First-principles data

alpha-trizinc diphosphide, -1% biaxial strain in the (001) plane / PET-OMAD-S+D3(BJ) (machine-learned potential) / volume: 17.1 Å³/atom; vs measured: unstrained Zn3P2 (P42/nmc): volume = 18.59 Å³/atom (diffraction)
stillwellite-type lead borophosphate, at 1.5 GPa / MS-B86bl / volume: 12.1 Å³/atom; vs measured: PbBPO5 (P3121) at ambient pressure: volume = 11.55 Å³/atom (diffraction)
BaLaTi<sub>2</sub>N<sub>5</sub> (P4/mmm), +1.5% uniaxial strain along [001] / DFT (r2SCAN) / volume: 14.4 Å³/atom
iron monosilicide (Pm-3m), -1.5% uniaxial strain along [001] / PET-OMAD-S (machine-learned potential) / volume: 10.1 Å³/atom
Ru2AgCu5 (P3m1), -3% uniaxial strain along [0001] / LAK / volume: 13.5 Å³/atom
Au<sub>3</sub>TeO<sub>3</sub>F<sub>3</sub> (R3) / hybrid DFT (HSE06) / volume: 17.5 Å³/atom
KAgPtF6 (P312) / DFT (r2SCAN) / volume: 17.5 Å³/atom
AlRhCu2Ni2 (Imm2) / PET-OMat-S (machine-learned potential) / volume: 12.4 Å³/atom
B2 IrAl (Pm-3m), -0.75% uniaxial strain along [001] / OFR2 / volume: 13.3 Å³/atom
LiSeAsS (Cm), +0.5% biaxial strain in the (100) plane / SCAN / volume: 20.7 Å³/atom
Fe5PdNi6 (Immm) / SevenNet-l3i5 (machine-learned potential) / volume: 11.6 Å³/atom
GePbC2 (P3m1), at 1 GPa / rev-vdW-DF2 / volume: 15.3 Å³/atom
Sr2HfZrP4 (P2/m), P2/m order with 46% unlike pairs / MACE-MPA-0 (machine-learned potential) / volume: 23.0 Å³/atom
In<sub>4</sub>SnTe<sub>4</sub> (Pa-3) / BEEF-vdW / volume: 37.1 Å³/atom
TiMo<sub>2</sub>TaS<sub>8</sub> (P-6m2) / rev-vdW-DF2 / volume: 18.5 Å³/atom
ordered Sn<sub>0.5</sub>Ge<sub>0.5</sub>S<sub>0.5</sub>Se<sub>0.5</sub> (P2<sub>1</sub>/m), -1% biaxial strain in the (001) plane / rev-vdW-DF2 / volume: 23.8 Å³/atom
Pd3ZnO6 (Cmmm) / DFT (PBEsol) / volume: 10.9 Å³/atom
HfAg<sub>8</sub> (I4/mmm) / DFT (r2SCAN) / volume: 17.7 Å³/atom
CdZn6Se7 (R3m), -0.75% biaxial strain in the (0001) plane / PET-OMat-S (machine-learned potential) / volume: 24.2 Å³/atom
C15 PuPt<sub>2</sub> / DFT (LDA) / volume: 17.9 Å³/atom; vs measured: volume = 18.53 Å³/atom (diffraction)
V<sub>15</sub>Mn (Cmmm) / DFT (r2SCAN) / volume: 13.1 Å³/atom
Nb<sub>8</sub>AlCr<sub>3</sub>Mo<sub>4</sub> (Pm-3m) / DFT (r2SCAN) / volume: 16.0 Å³/atom
ε1-tricopper germanide (Pmmn), +2% biaxial strain in the (001) plane / PET-MAD-S 1.6 (machine-learned potential) / volume: 12.5 Å³/atom
ordered Mg<sub>0.5</sub>Cd<sub>0.5</sub>S<sub>0.75</sub>Se<sub>0.25</sub> (Pmm2) / DFT (PBEsol) / volume: 24.4 Å³/atom